Q: What does HSE12 give for TiAu4 (I4/m, No. 87) ([110] axis strained uniaxially by +3%)?
A: The V/N is 17 Å^3/atom.

Task: estimate the r2SCAN result for SrSnHf2O6 (R3).
Answer: V/N 16 Å^3/atom

Q: What does MACE-MPA-0 (machine-learned potential) give for Sr2CuN2O8 (C2/m)?
A: The V/N is 14 Å^3/atom.

Q: What does PBEsol give for GaInSbAs (Pmm2, No. 25)?
A: The V/N is 28 Å^3/atom.

Task: estimate the r2SCAN result for NiPbH6 (R-3m, No. 166) ((10-10) in-plane biaxial strain of +2.4%).
Answer: V/N 9 Å^3/atom

Q: What does PBEsol give for Ti3Zr3VBi2 (P-62m, No. 189)?
A: The V/N is 20 Å^3/atom.

Q: What does HSE06 give for MgCdPbHgSe4 (I-4, No. 82) (P = 4.5 GPa)?
A: The V/N is 28 Å^3/atom.

Q: What does EAM (force field) give for Fe3CoAl4 (P4/mmm, No. 123)?
A: The V/N is 13 Å^3/atom.

Task: estimate the PBEsol result for MgTcF6 (R-3) (at 20 GPa) (remark: doubtful: two programs disagree under PBEsol).
Answer: V/N 10 Å^3/atom

Q: What does SevenNet-0 (machine-learned potential) give for HfWO4 (I-4m2) (remark: doubtful: it relaxed to a cell whose proportions differ from the given one's by over 8%)?
A: The V/N is 14 Å^3/atom.

Q: What does MS2 give for SrGaSiH (P3m1, No. 156) ((10-10) in-plane biaxial strain of -2.4%)?
A: The V/N is 18 Å^3/atom.
Measurements on unstrained SrGaSiH (P3m1) find a volume of 19.00 Å³/atom (diffraction).

Q: What does PET-OMat-S (machine-learned potential) give for LiMnAs (P4/nmm) (+0.5% biaxial strain in the (100) plane)?
A: The V/N is 16 Å^3/atom.
As measured, unstrained LiMnAs (P4/nmm) has a volume of 18.72 Å³/atom (diffraction).